| crystal | space group | system | method | remark | result | experiment |
|---|---|---|---|---|---|---|
| PtTa | No. 123 | - | TPSS | - | DOS within ~0.2 eV of EF 0.569 states/eV per atom; mean Fermi speed 6.213 10⁵ m/s | - |
| Pd2CuSn4 | R-3m | - | PET-OMAD-S (machine-learned potential) | - | volume per atom 20.4 Å3/atom | - |
| LuPd | No. 11 | - | r2SCAN+SOC | - | DOS within ~0.4 eV of EF 0.563 states/eV per atom | - |
| HgPb3S2Se2 | Pmm2 | - | LDA | without LO-TO splitting | highest-frequency Γ mode without LO–TO splitting 181 cm⁻¹ | - |
| Cd3MgSe3Te | P3m1 | - | PBEsol | - | me* 0.08 m₀ | - |
| Y2CuAgSn | Amm2 | at 2 GPa | r2SCAN+SOC | - | volume per atom 21.9 Å3/atom | - |
| Cu2SeSnTe3Zn | No. 8 | - | r2SCAN | - | lowest zone-center optical phonon frequency (negative if imaginary) 53.54 cm⁻¹ | - |
| Ag6Ga | C2/m | - | r2SCAN | - | density ρ 9.953 g/cm³; avg. NN distance rNN 2.823 Å; cell length a 9.039 Å; b 4.179 Å; c 6.394 Å; conventional unit cell angle β 97.97 degrees | - |
| Al2IrRu2Ti | No. 65 | - | optB88-vdW | doubtful: it includes the strain energy of another functional's geometry | formation energy from the elements -0.84 eV atom⁻¹ | - |
| As2CsMg2Na | No. 99 | - | PBE0 | - | bulk elastic modulus 21 GPa | - |
| orthorhombic Sb2Se3 | - | biaxial ε∥ = -3%, (100) plane | rVV10 | without LO-TO splitting | highest-frequency Γ mode without LO–TO splitting 207 cm⁻¹ | unstrained Sb2Se3 (orthorhombic Pbnm, Pnma): highest zone-centre phonon 213.3 cm⁻¹ (single crystal, Raman spectroscopy) |
| F2LaTe2Y | No. 10 | - | r2SCAN | doubtful: the cell and its end members may not have kept one structure | mixing energy relative to LaTeF and YTeF in the R-3m structure 13.10 meV per atom | - |